Q: What does r²SCAN give for Al$_{6}$RuSi$_{2}$ (P$\bar{6}$2m)?
A: The a-axis length is 6.737 Å, the cell length c is 3.609 Å, the crystallographic density D$_{x}$ is 3.736 g/cc, the ⟨d$_{NN}$⟩ is 2.535 Å and the shortest interatomic distance d$_{min}$ is 2.515 Å.

Task: estimate the r²SCAN result for an indium dopant on a tin site ($\mathrm{In_{Sn}}$) in SnCdTl$_{2}$Cl$_{6}$ (R3) (1 in 4).
Answer: a-axis length 7.454 Å, cell length c 18.24 Å, ⟨d⟩ from the doped site to its 6 NNs 2.672 Å and volumetric strain based on volume per atom -2.418 %

Task: estimate the r²SCAN result for Au substituting for Ag (site 1 of 5) in Ag12AlSn3 (P4/mmm) (8.33% Au) (remark: doubtful: the k-mesh, or the interpolation on it, may be too coarse).
Answer: a-axis length 4.159 Å and cell length c 16.90 Å

Task: estimate the r²SCAN result for Ag substituting for Sn in SnZrCl6 (R-3) (1 in 4).
Answer: a-axis length 6.475 Å, cell length c 17.90 Å, ⟨d⟩ from the doped site to its 6 NNs 2.749 Å and volumetric strain based on volume per atom -3.419 %

Task: estimate the r²SCAN result for Pb substituting for Bi in BaPd4BiP2 (P4/mmm) (1 in 4).
Answer: a-axis length 4.162 Å, cell length c 9.868 Å, ⟨d⟩ from the doped site to its 8 NNs 2.862 Å and volumetric strain based on volume per atom -0.280 %

Task: estimate the r²SCAN result for Zn substituting for Cu in Rb2CuTaSe4 (P-1) (1 in 4).
Answer: a-axis length 5.747 Å, unit cell dimension b 7.650 Å, cell length c 12.80 Å, ⟨d⟩ from the doped site to its 4 NNs 2.500 Å and volumetric strain based on volume per atom 0.775 %

Q: What does r²SCAN+D3(BJ) give for a germanium dopant on a gallium site ($\mathrm{Ge_{Ga}}$) (site 4 of 4) in Ga$_{4}$SeS$_{3}$ (P$\bar{6}$m2) (1 in 24)?
A: The a-axis length is 3.633 Å, the cell length c is 31.33 Å, the ⟨d⟩ from the doped site to its 4 NNs is 2.453 Å and the volumetric strain based on volume per atom is 0.412 %.

Task: estimate the r²SCAN result for CuPt$_{3}$Ca$_{3}$ (Cmcm).
Answer: a-axis length 4.235 Å, unit cell dimension b 10.22 Å and cell length c 13.79 Å

Task: estimate the r²SCAN result for IrRu$_{5}$ (P$\bar{6}$2m).
Answer: a-axis length 4.695 Å, cell length c 4.276 Å, crystallographic density D$_{x}$ 14.19 g/cc, ⟨d$_{NN}$⟩ 2.648 Å and shortest interatomic distance d$_{min}$ 2.647 Å

Q: What does r²SCAN give for a lutetium dopant on a strontium site ($\mathrm{Lu_{Sr}}$) (3-fold site) in Sr$_{2}$ZnAsBi (P$\bar{1}$) (1 in 12)?
A: The a-axis length is 4.527 Å, the unit cell dimension b is 7.599 Å, the cell length c is 9.502 Å, the ⟨d⟩ from the doped site to its 3 NNs is 2.769 Å and the volumetric strain based on volume per atom is -2.218 %.

Task: estimate the r²SCAN result for an antimony dopant on a selenium site ($\mathrm{Sb_{Se}}$) in ZnCd$_{3}$S$_{2}$Se$_{2}$ (Cmm2) (1 in 8).
Answer: a-axis length 8.196 Å, unit cell dimension b 8.433 Å, cell length c 5.968 Å, ⟨d⟩ from the doped site to its 4 NNs 2.722 Å and volumetric strain based on volume per atom 1.323 %

Q: What does HSE06 give for beta-cristobalite SiO2 (I-42d)?
A: The a-axis length is 5.017 Å and the cell length c is 7.327 Å.
As measured, SiO2 (I-42d) has a = 5.07, c = 7.17 Å (β-cristobalite).

Q: What does r²SCAN give for a zinc dopant on an aluminum site ($\mathrm{Zn_{Al}}$) (next to 12 Ag) in Al$_{3}$Ag$_{7}$ (P$\bar{1}$) (1 in 9)?
A: The a-axis length is 4.105 Å, the unit cell dimension b is 5.668 Å, the cell length c is 7.544 Å, the ⟨d⟩ from the doped site to its 12 NNs is 2.870 Å and the volumetric strain based on volume per atom is -0.135 %.

Q: What does r²SCAN give for a carbon dopant on a phosphorus site ($\mathrm{C_{P}}$) in copper selenophosphate (Pmn2$_{1}$) (1 in 4)?
A: The a-axis length is 7.574 Å, the unit cell dimension b is 6.611 Å, the cell length c is 6.332 Å, the ⟨d⟩ from the doped site to its 4 NNs is 2.033 Å and the volumetric strain based on volume per atom is -2.870 %.

Task: estimate the r²SCAN result for Pb substituting for Ta in TaSi2 (P3212) (1 in 9).
Answer: a-axis length 4.800 Å, cell length c 6.727 Å, ⟨d⟩ from the doped site to its 10 NNs 2.875 Å and volumetric strain based on volume per atom 3.983 %

Task: estimate the PBEsol result for BiBaLi (P6$_{3}$/mmc).
Answer: a-axis length 4.974 Å and cell length c 9.011 Å
Experiment gives BiBaLi (P63/mmc) a = 4.992 Å (single crystal, 200 K, single-crystal X-ray diffraction).